Within r²SCAN, Zr₅SiBi₃ (P6₃/mcm, #193) is found to have a computed electronic band gap of 0.00 eV.
CuCsO (Cmcm, #63) was studied in HSE, where its computed electronic band gap equals 2.20 eV.
Li2MnS3 (C2/m) was studied in r²SCAN, where its computed electronic band gap equals 0.82 eV.
MnCsP₂S₇ (C2, #5) was studied in r2SCAN+rVV10, where its computed electronic band gap equals 0.00 eV.
VYCa₂O₆ (P2₁/c, #14) was studied in HSE, where its computed electronic band gap equals 3.21 eV.
Sr2PdAs3 (Fmmm) was studied in r2SCAN+rVV10, where its computed electronic band gap equals 0.00 eV.
Within HSE, ThHSI (R3m) is found to have a computed electronic band gap of 4.11 eV.
Sr₂IO₅ (C2, #5) was studied in HSE, where its computed electronic band gap equals 1.72 eV.
brownmillerite Fe₂Sr₂O₅ (Pbcm, #57) was studied in HSE, where its computed electronic band gap equals 3.25 eV. In the lab, Fe2Sr2O5 (Ima2) shows a band gap of 2.0 eV (film, optical transmission edge).
Within r²SCAN, cubic Laves phase Ni₂La is found to have a computed electronic band gap of 0.00 eV. When Ni2La (phase not stated) is measured, the band gap is 0 eV (a metal, no gap).
Within HSE, Sn₂MgY₂ (Immm, #71) is found to have a computed electronic band gap of 0.00 eV.
Within r²SCAN, GaPtEu (Pnma, #62) is found to have a computed electronic band gap of 0.00 eV.
Sn₇MgBa₂ (P-4m2, #115) was studied in r²SCAN, where its computed electronic band gap equals 0.00 eV.
Within HSE, silver hexafluoroarsenate (R-3, #148) is found to have a computed electronic band gap of 4.49 eV.
Within HSE, MgCsAsS₃ (P2₁/m, #11) is found to have a computed electronic band gap of 1.99 eV.
Within HSE, VNa₄S₄ (I-42m, #121) is found to have a computed electronic band gap of 2.03 eV.
Zr₄EuCa₃O₁₂ (Pm, #6) was studied in HSE, where its computed electronic band gap equals 1.89 eV.
Within HSE, VCrSe₃ (P2₁/m, #11) is found to have a computed electronic band gap of 0.94 eV.
V₂Co₂MgO₈ (Pm, #6) was studied in HSE, where its computed electronic band gap equals 3.61 eV.
Within r2SCAN+rVV10, Mn4CrTe8 (C2/m) is found to have a computed electronic band gap of 0.00 eV.
GaBa₃As₃ (Cmce, #64) was studied in HSE, where its computed electronic band gap equals 1.10 eV.
UTl₂GeS₄ (P2/m, #10) was studied in HSE, where its computed electronic band gap equals 1.48 eV.
Ca(HSeO₄)₂·H₂O (P2₁/c, #14) was studied in HSE, where its computed electronic band gap equals 5.83 eV.
Within r²SCAN, Zn₇Au₄Mn (P-1, #2) is found to have a computed electronic band gap of 0.00 eV.